DFT results

According to DFT (r2SCAN), ε-AuSn2 has a bulk modulus B0 of 67 GPa. According to DFT (r2SCAN), Nd2SnTe (I41/amd, #141) (remark: 4f moments left out) has a net spin moment of 0.00 μ_B/atom. Experiment gives TlInSe2 (I4/mcm) a density of 7.18 g/cm³ (tetragonal, single crystal, 293 K). At the r²SCAN+rVV10 level, tetragonal TlInSe2 shows a density of 7.11 g cm⁻³, a formation energy ΔEcp relative to the most competing phases of -41 meV per atom and an atomisation energy per atom of 3.27 eV per atom. At the DFT (r2SCAN) level, Hf4BeN2 (Cmcm, #63) shows a density of 12.52 g cm⁻³, a formation energy ΔEcp relative to the most competing phases of -14 meV per atom, an atomisation energy per atom of 6.78 eV per atom and an electronic DOS g(EF) of 0.29 per eV per atom. According to DFT (r2SCAN), the (111) surface plane of Bi3ScO6 (Ia-3, #206) has an IP of 4.86 eV. At the r²SCAN+rVV10 level, LuBi(BO3)2 (R-3, #148) shows an enthalpy of formation of -2.69 eV per atom. At the hybrid DFT (HSE06) level, pyrochlore Gd2Sn2O7 shows a volume of 13.0 A^3/atom. At the DFT (r2SCAN) level, YAB (YAl3(BO3)4) (R32) shows a hole polaron level depth (ε_pol − E_VBM) of 2.44 eV and an energy gain upon hole self-trapping of 0.997 eV. At the DFT (r2SCAN) level, BiAlO4 (Cmmm, #65) shows a bulk modulus B0 of 194 GPa. According to DFT (r2SCAN), Bi6SbO12 (R-3, #148) has a bulk modulus B0 of 89 GPa. According to DFT (r2SCAN), the (211) surface plane of fcc RuH has an electron work function of 5.43 eV. At the DFT (r2SCAN) level, Li2SrSiO4 (P3121, #152) shows a hole polaron level depth (ε_pol − E_VBM) of 2.27 eV and an energy gain upon hole self-trapping of 0.84 eV. At the DFT (r2SCAN) level, Ni2HfSb (P63/mmc) shows a net spin moment of 0.00 μ_B/atom. Experimentally, Gd2OS2 (P21/c) has a volume of 19.89 Å³/atom (293 K, diffraction). According to DFT (r2SCAN), Gd2OS2 (Pnma, #62) has a volume of 20.6 A^3/atom. According to DFT (r2SCAN), the (11-1) surface plane of ScRh16Pt7 (Cm, #8) has a γ_surf of 2.37 J m⁻². At the r²SCAN+rVV10 level, La2MgIn3 (Fmmm, #69) (remark: 62% if the elements aren't told apart) shows a proportion of the equilibrium particle surface occupied by the dominant facet type of 44 %. At the learned potential, on a structure that it relaxed and DFT didn't level, the (110) surface plane of Pd2Cu3 (P4/mmm, #123) shows a CO adsorption energy from a machine learning potential (structure relaxed with that potential, not DFT) of -1.37 eV. At the hybrid DFT (HSE06) level, Y2ZrO5 (Pnma, #62) shows a theoretical band gap Eg of 4.70 eV. At the DFT (r2SCAN) level, the (101) surface plane of Cu2MgSnS4 (I-4, #82) shows a γ_surf of 0.54 J m⁻². At the r²SCAN+rVV10 level, the (010) surface plane of CuCdAlTe3 (Cm, #8) shows an electron affinity Eea calculated with a semilocal XC functional of 3.62 eV and a semilocal IP of 4.75 eV. At the DFT (r2SCAN) level, CaB2C6 (Fmm2, #42) shows a volume of 11.4 A^3/atom. At the r²SCAN+U level, ZnNiGeO4 (P4122, #91) shows a net spin moment of 0.00 μ_B/atom. At the r²SCAN+rVV10 level, Pb31CoSe32 (P4/mmm, #123) shows a volume of 28.6 A^3/atom. At the DFT (r2SCAN) level, the (001) surface plane of Ti2GaGe3 (Amm2, #38) shows a ΔE_ads of undissociated N2 at the r²SCAN level of -0.45 eV. At the r²SCAN+rVV10 level, C14 YOs2 shows a net spin moment of 0.00 μ_B/atom. According to r²SCAN+rVV10, CuNbO3F (P-1, #2) has a net spin moment of 0.00 μ_B/atom. At the DFT (r2SCAN) level, Zr3AgN (Cmcm) shows a density of 7.42 g cm⁻³, a formation energy ΔEcp relative to the most competing phases of -7 meV per atom, an atomisation energy per atom of 5.83 eV per atom and an electronic DOS g(EF) of 0.66 per eV per atom. According to DFT (r2SCAN), BaY2O4 (Pnma, #62) has a hole polaron level depth (ε_pol − E_VBM) of 1.60 eV and an energy gain upon hole self-trapping of 0.464 eV. According to r²SCAN+D4, Lu2Te5O13 (P-1, #2) has a modulus of rigidity (G) of 33 GPa and a Young modulus of 80 GPa. At the DFT (r2SCAN) level, MgCdZn2Te4 (I-4) shows an enthalpy of formation of -0.68 eV per atom. According to r²SCAN+rVV10, GdZnSi (P-6m2, #187) has a bulk modulus B0 of 92 GPa. At the DFT (r2SCAN) level, the (001) surface plane of RuGa2 (Fddd, #70) shows a γ_surf of 1.81 J m⁻².